crystal & space group & case & method & remark & result & experiment \\
\hline
HfTiGe$_{2}$O$_{8}$ & Imm2, No. 44 & (001) in-plane biaxial strain of +1.5% & HSE06 & - & computed energy gap 3.4 eV & - \\
InAl$_{6}$Sb$_{7}$ & R3, No. 146 & - & r2SCAN & - & V/N 30 Å^3/atom & - \\
Gd$_{3}$Te$_{2}$F$_{4}$ & I4/mmm, No. 139 & - & r2SCAN & - & elastic constant C$_{11}$ 126.4 GPa; elastic constant C$_{12}$ 57.25 GPa; elastic constant C$_{13}$ 50.93 GPa; elastic constant C$_{33}$ 78.71 GPa; elastic constant C$_{44}$ -80.53 GPa & - \\
Hf$_{3}$Co$_{2}$Pt$_{2}$Si$_{5}$ & Pmm2, No. 25 & - & MACE-MPA-0 (machine-learned potential) & - & K$_{0}$ 177 GPa & - \\
CuZnAlSe$_{3}$ & Cm, No. 8 & - & PBEsol & - & V/N 22 Å^3/atom & - \\
Sr$_{2}$IrRhZn$_{4}$ & Amm2, No. 38 & - & PBEsol & without LO-TO splitting & highest-frequency Γ mode without LO–TO splitting 207 1/cm & - \\
Rb$_{2}$KCu$_{3}$As$_{2}$ & R$\bar{3}$m, No. 166 & - & PBEsol & - & polycrystalline shear wave velocity 1.415 km/s; Debye temperature from elastic constants 160.2 K & - \\
CoGa$_{3}$ & P4$_{2}$/mnm, No. 136 & - & PET-OMat-S (machine-learned potential) & - & formation energy per atom -0.3 eV per atom & formation enthalpy -118 kJ/mol (give or take 0.023, by high-temperature direct synthesis calorimetry) \\
Cs$_{6}$AgAuSe$_{2}$ & P$\bar{6}$m2, No. 187 & - & TM & - & m$_{e}$* 0.57 m_0 & - \\
Fe$_{4}$Ti$_{3}$Si & Im$\bar{3}$m, No. 229 & at p = 15 GPa & PBEsol & - & V/N 11 Å^3/atom & - \\
Mo3S4Se2 & Cm & at 4 GPa & HSE06+D3 & - & V/N 17 Å^3/atom & - \\
C$_{12}$H$_{12}$N$_{2}$S$_{2}$ & P$\bar{1}$, No. 2 & at p = 3 GPa & HSE12s & - & computed minimum direct band gap 3.394 eV; directional harmonic mean hole mass ⟨1/m$_{h}$*⟩⁻¹ 1.497 m_0 & - \\
Mn$_{2}$FePtPd$_{2}$ & P4mm, No. 99 & [110] axis strained uniaxially by +3% & WC & not the ground state & density of states within about 0.2 eV of the Fermi energy 0.680 states/eV per atom; spin polarization near the Fermi level -59.97 %; highest spin moment of any atom 3.815 Bohr magnetons & - \\
Ti$_{3}$VC$_{3}$N & R3m, No. 160 & - & PBEsol & without LO-TO splitting & highest-frequency Γ mode without LO–TO splitting 731 1/cm & - \\
Ga2B3N5 & Cm & -0.75% biaxial strain in the (010) plane & HSE06 & - & computed minimum direct band gap 5.186 eV; elastic strain energy 2.403 meV per atom; mean biaxial stress (tension positive) -5.866 GPa & - \\
Co5Ga3 & Cmmm & - & PBEsol & - & formation energy per atom -0.2 eV per atom & - \\
SbSe$_{2}$ & C2/m, No. 12 & +2% biaxial strain parallel to (001), zero out-of-plane strain & r2SCAN+D3(BJ) & doubtful & m$_{e}$* 0.24 m_0 & - \\
CsIn$_{3}$ & I$\bar{4}$m2, No. 119 & -1.5% strain along [001], no Poisson relaxation & r2SCAN-L & doubtful: the gap is so narrow that the bands may be crossed or inverted & computed energy gap 0.1 eV & - \\
platinum ditelluride & Pa$\bar{3}$, No. 205 & - & r2SCAN & - & longitudinal acoustic velocity (polycrystalline average) 3.688 km/s; polycrystalline shear wave velocity 1.686 km/s; Debye temperature from elastic constants 194.7 K & - \\
AuAlSe$_{2}$ & I$\bar{4}$2d, No. 122 & - & LDA & - & lowest ω$_{opt}$(Γ) (< 0 if imaginary) -28.66 1/cm & - \\
KLiPb$_{2}$S$_{3}$ & Cm, No. 8 & - & HSE06 & - & V/N 32 Å^3/atom & - \\
W$_{2}$AlInO$_{8}$ & Cm, No. 8 & - & r2SCAN & - & formation energy per atom -2.4 eV per atom & - \\
Ru$_{2}$Rh$_{4}$CoCu & C222, No. 21 & - & PBEsol & - & lowest ω$_{opt}$(Γ) (< 0 if imaginary) 115.5 1/cm & - \\
Au$_{5}$Al$_{2}$ & C2/c, No. 15 & at the lattice parameters of Cd$_{5}$Al$_{2}$ & PBEsol & - & R(589 nm) 76.94 %; refractive index at 589 nm 1.417; 589 nm extinction coefficient 4.328; refractive index at 193 nm 1.230; 193 nm extinction coefficient 1.575 & - \\